Comparing methods with experiment: formation energy

### D019 MoCo3
| source | value | notes |
|---|---|---|
| r²SCAN | 0.102 eV/atom | calculated |
| PBE | -0.061 eV/atom | calculated |
| PBEsol | -0.108 eV/atom | calculated |
| experiment | -21.2 kJ/mol, or -0.05493 eV/atom | formation enthalpy, 298 K, solid-electrolyte emf data |

### InSe (R3m)
| source | value | notes |
|---|---|---|
| LDA | -0.496 eV/atom | calculated |
| PET-OMAD-S+D3(BJ) (machine-learned potential) | -0.428 eV/atom | calculated |
| PBE+D3(BJ) | -0.487 eV/atom | calculated |
| experiment | -118 kJ/mol, or -0.611 eV per atom | formation enthalpy, at 298 K |
| experiment | -118 kJ/mol, or -0.6115 eV/atom | formation enthalpy, rhombohedral, 298 K |
| experiment | -118 kJ/mol, or -0.6114 eV/atom | formation enthalpy, powder, 298 K, standard enthalpy from Barin's thermochemical tables |

### rutile-type CoF2
| source | value | notes |
|---|---|---|
| PBE | -1.725 eV/atom | calculated |
| r²SCAN | -2.245 eV/atom | calculated |
| PBEsol | -1.626 eV/atom | calculated |
| experiment | -692 kJ/mol, or -2.391 eV/atom | formation enthalpy, single crystal, 298 K |
| experiment | -158 kcal/mol, or -2.28 eV/atom | formation enthalpy, 298 K |
| experiment | -671.5 kJ/mol, or -2.32 eV/atom | formation enthalpy, tetragonal, 298 K |

### MnSO4·5H2O (P-1)
| source | value | notes |
|---|---|---|
| r2SCAN+U+rVV10 | -1.306 eV/atom | calculated |
| experiment | -2553 kJ/mol for MnSO4(H2O)5, or -1.26 eV/atom | formation enthalpy, 298 K |

### L12 UAl3
| source | value | notes |
|---|---|---|
| PBE0 | -0.523 eV/atom | calculated |
| LDA | -0.016 eV/atom | calculated |
| PBE | -0.146 eV/atom | calculated |
| experiment | -27.3 kcal/mol, or -0.296 eV/atom | formation enthalpy, 298 K |
| experiment | -105 kJ/mol, or -0.273 eV per atom | formation enthalpy, give or take 0.024, at 293 K, by solution calorimetry |
| experiment | -114.3 kJ/mol, or -0.2962 eV/atom | formation enthalpy |
| experiment | -105.5 kJ/mol, or -0.2734 eV/atom | formation enthalpy, cubic, 298 K |

### rutile-type NiF2
| source | value | notes |
|---|---|---|
| r²SCAN | -2.256 eV/atom | calculated |
| PBE | -1.707 eV/atom | calculated |
| PBE0 | -2.495 eV/atom | calculated |
| experiment | -157.2 kcal/mol, or -2.272 eV/atom | formation enthalpy, 298 K |
| experiment | -652 kJ/mol, or -2.25 eV/atom | formation enthalpy, rutile |

### Eu2O3 (C2/m)
| source | value | notes |
|---|---|---|
| r²SCAN | -3.109 eV/atom | calculated |
| experiment | -1651.4 kJ/mol, or -3.4231 eV/atom | formation enthalpy, monoclinic, 298 K |

### CdI2-type VI2
| source | value | notes |
|---|---|---|
| r2SCAN+U+rVV10 | -0.774 eV/atom | calculated |
| r2SCAN+rVV10 | -0.852 eV/atom | calculated |
| r²SCAN | -0.869 eV/atom | calculated |
| experiment | -262 kJ/mol, or -0.9051 eV/atom | formation enthalpy, 298 K |

### orthorhombic BaI2 (Pnma)
| source | value | notes |
|---|---|---|
| r²SCAN | -2.09 eV/atom | calculated |
| HSE06 | -2.021 eV/atom | calculated |
| LDA | -1.846 eV/atom | calculated |
| experiment | -605 kJ/mol, or -2.09 eV/atom | formation enthalpy, PbCl2 type |

### CeMg3 (Fm-3m)
| source | value | notes |
|---|---|---|
| r²SCAN | -0.096 eV/atom | calculated |
| experiment | -71.8 kJ/mol, or -0.186 eV/atom | formation enthalpy |
| experiment | -17 kcal/mol, or -0.184 eV/atom | formation enthalpy, 298 K |

### A15 Nb3Pb
| source | value | notes |
|---|---|---|
| LDA | 0.057 eV/atom | calculated |
| PBEsol | 0.068 eV/atom | calculated |
| PBE0 | -0.039 eV/atom | calculated |
| experiment | -41.6 kJ/mol, or -0.1078 eV/atom | formation enthalpy, high-temperature direct synthesis calorimetry |

### triclinic CuWO4 (P-1)
| source | value | notes |
|---|---|---|
| HSE06 | -1.66 eV/atom | calculated |
| PBEsol | -1.628 eV/atom | calculated |
| LDA | -1.869 eV/atom | calculated |
| experiment | -1105 kJ/mol, or -1.9088 eV/atom | formation enthalpy, 298 K |